Calculated properties

According to HSE06 hybrid DFT, Cu2InScO4 (11-20) [P-3m1] (6.5 Å thick layer) has a calculated lowest direct band-gap energy E_dir of 1.828 eV. At the WC level, SrPbHf2O6 [I-42m] shows a calculated band gap E_g of 3.42 eV. At the PET-MAD-S 1.6 (machine-learned potential) level, the Ge_{Ga} defect (4-fold site) in GaVC2 [P3m1] (on 1 of 8 sublattice sites) shows a substitution energy of -0.58 eV. At the DFT (PBEsol) level, Co2ZrSi2 (1 0 0) [I4/mmm] (5.6 Å thick layer) shows a density of states N(E) averaged over approximately E_F ± 0.2 eV of 1.066 states/eV per atom. According to DFT (PBEsol), Ge substituting for Sb in Ba2Cu2PSb [P-6m2] (1 in 4) has a density of states N(E) averaged over approximately E_F ± 0.4 eV of 0.269 states/eV per atom. According to RPBE, TaNbAsP (1 0 0) [Imm2] (10.1 Å thick layer) has a work function of 4.22 eV. According to WC, SrCd2P2 (0001) [P-3m1] (14.6 Å thick layer) has an ionization potential (IP) of 4.27 eV. At the DFT (PBE) level, LiCuHgI4 [P222] shows a compression modulus of 13 GPa. According to DFT-LDA, AlCu (1 1 0) [P4/mmm] (6.0 Å thick layer) (remark: doubtful: it includes the strain energy of another functional's geometry) has a surface energy σ of 1.66 J/m^2. At the DFT (PBEsol) level, P substituting for C in hexagonal WC [P-6m2] (1 in 18) shows a substitution energy of 0.92 eV. At the CHGNet 0.3.0+D3(BJ) (machine-learned potential) level, a sheet of SiSSe [P3m1] (2 layers) shows a cleavage energy E_cl of 0.40 J/m^2. According to DFT (PBE), CdHgTe2 (11-20) [P3m1] (9.2 Å thick layer) (remark: doubtful: it includes the strain energy of another functional's geometry) has a surface energy σ of 0.18 J/m^2. According to DFT (PBE), BaSeS (0 1 0) [Cc] (4.9 Å thick layer) has a surface energy σ of 0.35 J/m^2. According to DFT (PBEsol), the (1 0 0) facet of aluminium niobate (AlNbO4) [P21] (14.6 Å thick layer) has a CBM depth below vacuum of 4.95 eV. According to DFT-LDA, the In_{Pb} defect in PbCdTe2 [R-3m] (on 1 of 7 sublattice sites) has a density of states N(E) averaged over approximately E_F ± 0.4 eV of 0.192 states/eV per atom. According to DFT-LDA, the (11-20) surface of InAlO3 [R3c] (7.7 Å film) has a surface energy σ of 1.59 J/m^2. At the HSE06@PBE level, a two-dimensional structure of Sn2AsBr [Pmn21] (layer count 1) shows an ionization potential (IP) of 5.32 eV. According to HSE06@PBE, GeSi5 (1 0 0) [I-4m2] (7.8 Å layer with hydrogen surface passivation) has a calculated band gap E_g of 1.90 eV. According to PBE+D3(BJ), rock-salt rubidium chloride (0 0 1) [Fm-3m] (6.5 Å thick layer) has a CBM depth below vacuum of 1.23 eV. Measurements on RbCl (Fm-3m) find an electron affinity of 0.5 eV (film, photoelectric yield with synchrotron radiation). According to DFT (PBEsol), Pt2GeSi (0 0 1) [P21] (5.4 Å thick layer) has a work function of 4.82 eV. At the DFT (PBEsol) level, chalcopyrite cadmium silicon arsenide (1 1 0) (8.5 Å thick layer) shows an ionization potential (IP) of 5.14 eV. At the DFT (PBEsol) level, the (11-20) surface of wurtzite CdS [P63mc] (4.1 Å film) shows a calculated band gap E_g of 2.33 eV. Measurements on bulk CdS (P63mc) find a band gap of 2.42 eV (bulk). At the DFT (PBEsol) level, B2NP (11-20) [R3m] (8.6 Å thick layer) (remark: doubtful: it includes the strain energy of another functional's geometry) shows a surface energy σ of 0.60 J/m^2. According to DFT (PBE), HgZnSe2 (11-20) [P3m1] (6.3 Å thick layer) has an ionization potential (IP) of 5.73 eV. According to DFT (PBE), bismuth oxytelluride (Bi2O2Te) [I4/mmm] has a density of states N(E) averaged over approximately E_F ± 0.2 eV of 0.033 states/eV per atom. At the DFT-LDA level, a two-dimensional structure of 3R-MoSSe [R3m] (layer count 1) (remark: doubtful) shows an ionization potential (IP) of 5.53 eV. At the DFT (PBE) level, the Bi_{Mg} defect (site 1 of 2) in Mg2TiGeO6 [R3] (on 1 of 8 sublattice sites) (remark: doubtful) shows a total spin magnetic moment of the cell of 0.995 Bohr magnetons and a largest single-site spin moment (m_max) of 0.212 Bohr magnetons. At the DFT (PBEsol) level, the Al_{Zn} defect in Cs3ZnBr5 [I4/mcm] (on 1 of 4 sublattice sites) shows a lattice parameter a of 9.537 Å, a c of 15.18 Å, an average distance from the dopant site to its 4 nearest neighbors of 2.526 Å and a relative change in volume per atom of 1.202 %. At the DFT (PBEsol) level, a (001) surface slab of indium(III) arsenide (InAs) (≈14 Å thick, As → P substitution at the outermost As sites) shows a density of states N(E) averaged over approximately E_F ± 0.2 eV of 0.654 states/eV per atom. At the DFT (PBE) level, the Va_{Al}[0] defect in H-phase Ti2AlC (32-atom supercell) shows a density of states N(E) averaged over approximately E_F ± 0.4 eV of 0.517 states/eV per atom. At the DFT (PBEsol) level, PtHgSn (1 1 0) [F-43m] (4.5 Å thick layer) shows a work function of 4.56 eV. At the DFT (PBEsol) level, beta-tin(IV) nitride (0001) (6.9 Å thick layer) shows a mean nearest-neighbour (NN) spacing of 2.062 Å, a film thickness t from the outermost nuclear positions of 7.343 Å and a shortest interatomic distance d_min of 2.044 Å.